We ran PET-OMat-S (machine-learned potential) on Al8Cu3Pt (space group C222) (-0.75% biaxial strain in the (001) plane) and found that its volume is 15 Å³/atom.

When B1 scandium nitride (-3% biaxial strain in the (001) plane) is calculated with BLYP, the volume is 11 Å³/atom. Experimentally, unstrained ScN (Fm-3m) has a volume of 11.39 Å³/atom (diffraction).

We ran PBEsol on MnIr3 (space group Cmcm) (-2% biaxial strain in the (001) plane) and found that its volume is 13 Å³/atom.

When InAlO3 (space group P63/mmc) is calculated with LDA, the volume is 11 Å³/atom.

When ZnMgSe2 (space group R3m) (at 1.5 GPa) is calculated with PBEsol, the volume is 24 Å³/atom.

When Fe2ThH2 (space group P6/mmm) is calculated with PET-OMat-S (machine-learned potential), the volume is 12 Å³/atom.

We ran MACE-MPA-0 (machine-learned potential) on vacancy-ordered double perovskite PdCs2I6 (-1% uniaxial strain along [110]) and found that its volume is 44 Å³/atom.

When NiAs-type molybdenum mononitride (+1% biaxial strain in the (0001) plane) is calculated with PBEsol, the volume is 10 Å³/atom. In the lab, unstrained MoN (P63mc) shows a volume of 10.01 Å³/atom (diffraction).